Simulation summary

We ran r2SCAN+SOC on OII-HfO2 (+2.4% (001) biaxial strain) and found that its volume is 10 Å3/atom. In experiments on unstrained HfO2 (P21/c), the volume is 11.53 Å³/atom (diffraction). When Pb2SnSTe2 [P3m1] (at 6 GPa) is calculated with LDA, the volume is 26 Å3/atom.